## Al2AsSb (P3m1), (11-20) surface, 8.4 Å film
DFT (PBE) results
electron affinity χ: 3.64 eV

## tetragonal Cd2SeTe (P-4m2, #115), antimony replacing tellurium (Sb_Te), 1 in 8
r2SCAN+D3(BJ) results
computed largest gap near EF: 0.867 eV
computed energy of the lowest unoccupied state relative to the highest occupied state: 0.000 eV

## LaN (Fm-3m)
optB88-vdW results
average volume per atom: 18.9 Å^3/atom
experiment: volume = 18.62 Å³/atom (diffraction)

## cubic potassium (K) (Im-3m, #229), (110)-oriented surface, 7.4 Å film
DFT-LDA results
D(E) averaged from about 0.2 eV below to about 0.2 eV above EF: 0.788 states/eV per atom

## STeW, neutral sulfur-on-tellurium antisite (S_Te) in a sheet, 36-atom cell
DFT (PBE) results
remark: doubtful
electron affinity χ: 3.18 eV

## ZnSb2O4 (P42/mbc), Cu substituting for Zn, 1 in 4
r2SCAN+rVV10 results
total spin moment ms of the cell: 1 μB
largest single-site spin moment (m_max): 0.697 μB

## monoclinic Al3B2InP6 (Cm, #8)
rSCAN results
remark: doubtful: it includes the strain energy of another functional's geometry
heat of formation: -0.39 eV/atom

## orthorhombic C2N2Nb3Ta (Pmm2, #25), oxygen replacing nitrogen (O_N) (next to 6 Nb), 25% O
r2SCAN meta-GGA results
length of lattice vector a: 2.875 Å
b-axis length: 6.007 Å
c-axis lattice parameter: 5.179 Å
mean dopant-site bond length (CN = 6): 2.280 Å
relative change in volume per atom: 0.092 %